Simulation summary

MACE-MPA-0+D3(BJ) (machine-learned potential) gives a neutral O monovacancy (site 2 of 3) in theta-Al<sub>2</sub>O<sub>3</sub> (30-atom cell, O-rich) a formation energy of 8.10 eV. DFT (PBEsol) predicts that rock-salt KCl (space group Fm-3m) has a calculated largest E<sub>g</sub> near the Fermi energy of 5.091 eV and a calculated gap between the highest occupied and lowest unoccupied levels of 5.091 eV. Experiment gives it a band gap of 8.6 eV (rocksalt, 80 K, direct, Γ15(3/2)-Γ1 interband threshold, optical absorption). r2SCAN meta-GGA predicts that the (001) surface of NbGe2 (space group I4/mmm) (4.2 Å film) has a work function of 4.44 eV. r2SCAN meta-GGA gives a sheet of In4Te2SeS a VBM depth below vacuum of 5.91 eV. DFT (PBEsol) predicts that the (100) surface of Zn3SSe2 (space group Cmc21) (11.7 Å film) has a calculated lowest direct band-gap energy E<sub>dir</sub> of 2.099 eV. DFT (PBEsol) predicts that NiAgAl<sub>2</sub> (space group R-3m, #166) has a ΔH<sub>f</sub> of -0.24 eV/atom. r2SCAN meta-GGA predicts that a C dopant on a N site (site 2 of 3) in ordered Hf<sub>0.2</sub>Ti<sub>0.8</sub>N (space group R-3m, #166) (1 in 20) has a unit-cell parameter a of 3.049 Å, a length of lattice vector c of 37.14 Å, a ⟨d<sub>NN</sub>⟩ (dopant site, 6-fold coordination) of 2.111 Å and a lattice volume change on a per-atom basis of 0.362 %. r2SCAN meta-GGA predicts that a (001) slab of argutite (GeO<sub>2</sub>) (4.3 Å film) has a nearest-neighbor distance averaged over all atoms of 1.777 Å, a separation of the film's two opposite outermost atomic planes of 3.172 Å and a separation of the closest pair of atoms of 1.758 Å. EAM (force field) gives the PdAg<sub>3</sub> (100) surface (space group I4/mmm, #139) (6.2 Å film) a surface energy of 1.10 J/m2. DFT-LDA predicts that P substituting for As in wurtzite AlAs (space group P63mc) (1 in 18) has a unit-cell parameter a of 3.974 Å, a length of lattice vector c of 6.535 Å, a ⟨d<sub>NN</sub>⟩ (dopant site, 4-fold coordination) of 2.379 Å and a lattice volume change on a per-atom basis of -0.604 %. r2SCAN meta-GGA gives Y substituting for Hf in HfZrO4 (space group P-4m2) (12.5% Y) a unit-cell parameter a of 3.615 Å, a length of lattice vector c of 5.196 Å, a ⟨d<sub>NN</sub>⟩ (dopant site, 4-fold coordination) of 2.247 Å and a lattice volume change on a per-atom basis of 1.054 %. optB88-vdW predicts that a Bi dopant on a Nb site in WNbSe<sub>2</sub>Te<sub>2</sub> (space group P3m1, #156) (1 in 4) (remark: doubtful: it includes the strain energy of another functional's geometry) has a substitution energy E<sub>sub</sub> of 3.21 eV. PBE+D3(BJ) predicts that a sheet of Bi4SeTe5 (space group P2/m) (1 layer) has a nearest-neighbor distance averaged over all atoms of 3.063 Å, a vertical distance between the top and bottom atoms of 7.575 Å, a unit-cell parameter a of 4.301 Å and a b of 7.447 Å. PET-MAD-S 1.6+D3(BJ) (machine-learned potential) gives a Cs_K center in KBiF6 (space group Ia-3) (1-in-4 replacement) a substitution energy E<sub>sub</sub> of 0.07 eV. DFT-LDA gives Au3Bi3In2Sn (space group P3m1) a volume per atom of 25.6 Å^3/atom. PET-OMat-S (machine-learned potential) predicts that neutral C in an interstitial position in NiPS<sub>3</sub> (space group C2/m, #12) (30-atom cell, from the pure elements) (remark: doubtful: it includes the strain energy of another functional's geometry) has a formation energy of 2.63 eV. WC predicts that Ba2CaF6 (space group P-3m1) (remark: doubtful: it includes the strain energy of another functional's geometry) has a ΔH<sub>f</sub> of -4.02 eV/atom. HSEsol predicts that BiAlS3 (space group P3m1) has a calculated lowest direct band-gap energy E<sub>dir</sub> of 2.315 eV. r2SCAN meta-GGA predicts that a Co dopant on an In site in ordered Sc<sub>0.6</sub>In<sub>0.4</sub>N (space group C2/m, #12) (1 in 6) has a calculated largest E<sub>g</sub> near the Fermi energy of 1.513 eV and a calculated gap between the highest occupied and lowest unoccupied levels of 1.513 eV. DFT (PBE) gives the Na<sub>4</sub>AgCl<sub>5</sub> (100) surface (space group Immm, #71) (4.0 Å film) a surface energy of 0.18 J/m2. PET-MAD-S 1.6 (machine-learned potential) predicts that the In<sub>2</sub>Ga<sub>2</sub>PAs<sub>3</sub> (010) surface (space group Cm, #8) (8.2 Å film) has a surface energy of 0.56 J/m2. DFT (PBEsol) predicts that a neutral native vanadium interstitial in ZrVSe<sub>4</sub> (space group Pc, #7) (24-atom cell) has a maximum atomic displacement in the host lattice of 0.436 Å. DFT (PBE) predicts that AgCuZn2 (space group P4/mmm) has a mean density of states in a window of roughly ±0.2 eV centred on E<sub>F</sub> of 0.255 states/eV per atom and a Fermi velocity averaged over the Fermi surface of 11.96 10⁵ m/s. DFT (PBEsol) predicts that a (11-20) thin film of ordered InP<sub>0.5</sub>As<sub>0.5</sub> (about 10 Å thick ({110} on the underlying cubic axes), with Ga for the outermost In) has a nearest-neighbor distance averaged over all atoms of 2.599 Å, a vertical distance between the top and bottom atoms of 7.617 Å and a d<sub>NN</sub> between a substituted site and the rest of the film of 2.477 Å. PW91 predicts that HgPb<sub>2</sub>Sn (space group Cm, #8) has a mean density of states in a window of roughly ±0.4 eV centred on E<sub>F</sub> of 0.485 states/eV per atom. DFT (PBE) predicts that InBr (space group Cmcm, #63) has a volume per atom of 34.2 Å^3/atom. Measurements on it find a volume of 32.67 Å³/atom (diffraction). DFT (PBE) predicts that ZrTiVN3 (space group P-3m1) has a mean density of states in a window of roughly ±0.4 eV centred on E<sub>F</sub> of 0.551 states/eV per atom. r2SCAN meta-GGA gives a neutral Cr monovacancy in CrSBr (space group Pmmn, #59) (36-atom cell, from the pure elements) (remark: doubtful: it includes the strain energy of another functional's geometry) a formation energy of 5.01 eV. DFT (PBE) predicts that V substituting for Ti in TiAu4 (space group I4/m) (25% V) has a mean density of states in a window of roughly ±0.4 eV centred on E<sub>F</sub> of 0.562 states/eV per atom, a spin polarization near the Fermi level of 28.34 %, a total magnetic moment per cell of 2.084 μ_B and a maximum site-projected spin moment of 2.050 μ_B. r2SCAN meta-GGA predicts that beta-WB (space group Cmcm) has a mean density of states in a window of roughly ±0.4 eV centred on E<sub>F</sub> of 0.353 states/eV per atom. EAM (force field) gives the CoNiCu (010) surface (space group Imm2, #44) (3.5 Å film) a surface energy of 1.86 J/m2. PBE+D3 predicts that the (11-20) surface of Al2PAs (space group R3m) (6.0 Å film) has a VBM depth below vacuum of 5.25 eV.